Computed values

With PBEsol, we obtain for monoclinic BaHg2Si2Se7 (Pc) (ε_biax = +3% in the (001) plane, all other strains zero) (remark: doubtful) a direction-averaged hole mass mh (harmonic mean) of 1.108 m₀.

Calculations on trigonal GaAl2B3N6 (P3m1) (at 6 gigapascals) with rev-vdW-DF2 yield a computed energy band gap of 0.00 eV.

Calculations on tetragonal Cs2RbI3 (I4/mmm) (uniaxial strain ∥ [001]: +1.5%) with HSE06@PBE yield a computed smallest valence-to-conduction band gap at the same k-point of 4.833 eV.

Calculations on monoclinic TiMoN (C2) with PBEsol yield a ΔEf of -0.96 eV/atom.

With PBE, we obtain for Pb2ZrNbO6 (P4/mmm) (-2.25% uniaxial strain along [001], other dimensions held) a computed energy band gap of 0.00 eV.

With MACE-MPA-0 (machine-learned potential), we obtain for monoclinic RhTa3O8 (P2/m) a ΔEf of -2.46 eV/atom.

With MACE-MPA-0 (machine-learned potential), we obtain for orthorhombic Sr2InMnO5F (Pmmm) (remark: not the ground state) an isotropic shear modulus μ (Hill approximation) of 64.88 GPa, a Hill-averaged Young's modulus of 162.3 GPa, a Poisson's ratio from the Hill-averaged bulk and shear moduli of 0.251, a speed of sound (longitudinal, polycrystalline) of 5.986 km s⁻¹, a transverse wave speed cT in a polycrystalline solid of 3.451 km s⁻¹ and a Debye temperature ΘD from the average sound velocity of 478.7 K.

Calculations on Sr2HfZrO6 (Amm2) with SevenNet-0 (machine-learned potential) (remark: without LO-TO splitting) yield a highest-frequency Γ mode without LO–TO splitting of 764 cm⁻¹.

Experimentally, unstrained CsPbBr1.5Cl1.5 (alloy, Pnma) has a band gap of 2.6 eV (diffuse reflectance). With PBEsol, we obtain for Cs2Pb2Cl3Br3 (P-4m2) (+2% biaxial strain in the (001) plane) a computed energy band gap of 1.90 eV.

Calculations on cubic Eu3Pd4In4 (I-43m) with MACE-MPA-0 (machine-learned potential) yield a lowest optical-branch frequency at the BZ center (negative for an imaginary mode) of 32.12 cm⁻¹.

Calculations on monoclinic GaAlSb2 (Cm) with PBE yield a ΔEf of -0.16 eV/atom.

Calculations on tetragonal K4HF3 (P4/mmm) with PBE+D3(BJ) (remark: doubtful: it includes the strain energy of another functional's geometry) yield a ΔEf of -2.18 eV/atom.